Computed values

Crystal & Space group & Method & Atomic volume [Å³/atom] & experimental value \\
\hline
Ba$_{3}$SrAg$_{4}$As$_{2}$Sb$_{2}$ & Cm, No. 8 & DFT (r2SCAN) & 29.1 & - \\
MoWCoNi$_{2}$Si$_{4}$ & Cm, No. 8 & DFT (r2SCAN) & 13.9 & - \\
Ba$_{3}$Hf$_{3}$As$_{2}$P$_{4}$ & P-1, No. 2 & HISS & 25.2 & - \\
Fr$_{2}$TlAlF$_{6}$ & Fm-3m, No. 225 & DFT (PBEsol) & 18.8 & - \\
ZrTi$_{4}$Fe$_{5}$ & P4/mmm, No. 123 & DFT (PBEsol) & 13.0 & - \\
diamond (C) & - & GFN1-xTB (tight binding) & 5.6 & volume 5.67 Å³/atom (313 K, diffraction) \\
V5MoMn4 & P4/mmm & r²SCAN+rVV10 & 12.1 & - \\
Mg$_{2}$Zn$_{3}$S$_{4}$O & C2, No. 5 & r²SCAN+D3(BJ)-ATM & 18.3 & - \\